Computed values

BaMgAsH in Pmn21; DFT (r2SCAN); cell volume per atom 22.3 Å3/atom
monoclinic CuGdS$_2$ in P2$_1$/c; DFT (r2SCAN); cell volume per atom 18.9 Å3/atom; vs experimental value: volume 18.79 Å³/atom (diffraction)
orthorhombic Bi2Se3 in Pnma; r2SCAN+rVV10; cell volume per atom 28.4 Å3/atom; vs experimental value: volume 28.11 Å³/atom (diffraction)
monoclinic VMnLa$_2$O$_6$ in P2$_1$/c; r2SCAN+U; cell volume per atom 12.5 Å3/atom